Simulation summary

* LuFe4Ge2 [Pnnm]: PBE highest spin magnetic moment among all atomic sites 2.190 μ_B; vs measured: ordered moment 0.44 μB (orthorhombic low-temperature phase, powder, for Fe, neutron diffraction)